First-principles data

MgO₆SnZn₄ (P3m1, #156); DFT (PBE); cell volume per atom 13.3 Å³/atom
Au₂FeO₄Sc (P3̄m1, #164); MACE-MPA-0 (machine-learned potential) (remark: not the ground state); cell volume per atom 13.6 Å³/atom
Zn3GaAlO6 (R3m); SevenNet-0 (machine-learned potential); cell volume per atom 11.2 Å³/atom
Mg2CoGe2O7 (P-421m); PBE+U; cell volume per atom 13.0 Å³/atom
rock-salt zirconium monocarbide, pressurized to 20 GPa; DFT (PBE); cell volume per atom 12.0 Å³/atom [experiment: ZrC (Fm-3m) at ambient pressure: volume 12.98 Å³/atom (298 K, diffraction)]
CuZnCl4 (P-4m2), -2.25% biaxial strain in the (001) plane; PBE+D3(BJ); cell volume per atom 23.0 Å³/atom
CoCu (P3m1), +0.75% biaxial strain in the (0001) plane; MEAM (force field); cell volume per atom 11.6 Å³/atom
NaLaTi₂O₆ (sodium lanthanum titanate) (P4/mmm, #123); MACE-MPA-0 (machine-learned potential); cell volume per atom 12.0 Å³/atom
Co₂Mg₁₁ (I4̄3m, #217); SevenNet-l3i5 (machine-learned potential); cell volume per atom 19.5 Å³/atom
Mo₃N₆WZr₂ (P3m1, #156), (112̄0) biaxial strain, ε = +1%; PET-OMat-S (machine-learned potential); cell volume per atom 10.9 Å³/atom
Hf4ZrN5 (I4/mmm), +1% biaxial strain in the (001) plane; PET-MAD-S 1.6 (machine-learned potential); cell volume per atom 11.9 Å³/atom
NiRuSi₂Ti₂ (P2₁/m, #11); DFT (PBE); cell volume per atom 13.9 Å³/atom
AlGaIn₂O₆ (P6̄m2, #187), pressurized to 2 GPa; r2SCAN meta-GGA; cell volume per atom 11.1 Å³/atom
tellurium-I, (101̄0) biaxial strain, ε = -0.5%; DFT-LDA; cell volume per atom 32.0 Å³/atom [experiment: unstrained Te (P3121): volume 33.99 Å³/atom (diffraction)]
HfOSi (P4/nmm, #129); DFT (PBEsol); cell volume per atom 12.7 Å³/atom
gamma-cobalt(II) orthosilicate, under uniaxial strain of -1% in the [001] direction; DFT (PBE); cell volume per atom 9.7 Å³/atom [experiment: unstrained Co2SiO4 (Pnma): volume 10.62 Å³/atom (diffraction)]
Ag3Cu3Sn2 (Pmm2); MACE-MPA-0 (machine-learned potential); cell volume per atom 17.1 Å³/atom
CaO₈Pt₆Sr (Pm3̄, #200); DFT (PBE); cell volume per atom 12.7 Å³/atom
t-zirconium dioxide, (001) biaxial strain, ε = +1.5%; rigid-ion Morse (force field) (remark: doubtful); cell volume per atom 11.3 Å³/atom [experiment: unstrained ZrO2 (P42/nmc): volume 11.16 Å³/atom (diffraction)]
S₇SeSn₃V (P3m1, #156), (0001) biaxial strain, ε = -1%; rev-vdW-DF2; cell volume per atom 21.9 Å³/atom
SrSnPb2 (P4/mmm), at 1.5 GPa; r2SCAN meta-GGA; cell volume per atom 29.4 Å³/atom
HfS₈Zr₃ (P1, #1), under uniaxial strain of -0.8% in the [100] direction; DFT (PBE); cell volume per atom 20.7 Å³/atom
Al₃Pt (P4/mmm, #123); DFT (PBEsol); cell volume per atom 15.4 Å³/atom
ZnTe (zinc telluride) (P6₄22, #181); DFT (PBE); cell volume per atom 26.6 Å³/atom [experiment: ZnTe (F-43m): volume 28.08 Å³/atom (diffraction)]
N₂NbTa (Pmma, #51); PET-OMat-S (machine-learned potential); cell volume per atom 10.8 Å³/atom
CaF₂ (calcium fluoride) (Fm3̄m, #225), under uniaxial strain of +0.5% in the [001] direction; MACE-MPA-0 (machine-learned potential); cell volume per atom 14.2 Å³/atom [experiment: unstrained CaF2 (Fm-3m): volume 13.50 Å³/atom (100 K, diffraction)]
CrMo₅N₆ (C2/m, #12), (001) biaxial strain, ε = -2%; DFT (PBEsol); cell volume per atom 9.2 Å³/atom
SSe₃Sn₂ (P3m1, #156), pressurized to 1.5 GPa; PBE+D3(BJ); cell volume per atom 23.7 Å³/atom
ZrTiO₄ (zirconium titanate) (I4̄m2, #119); DFT (PBE); cell volume per atom 13.1 Å³/atom
Hg7S2Se5 (R3m); Stillinger-Weber (force field); cell volume per atom 27.2 Å³/atom
zinc-blende cadmium sulphide, under uniaxial strain of +2% in the [001] direction; r2SCAN meta-GGA; cell volume per atom 25.4 Å³/atom [experiment: unstrained CdS (F-43m): volume 24.81 Å³/atom (diffraction)]
Ga₃InO₆ (Cm, #8), pressurized to 7.5 GPa; WC; cell volume per atom 11.0 Å³/atom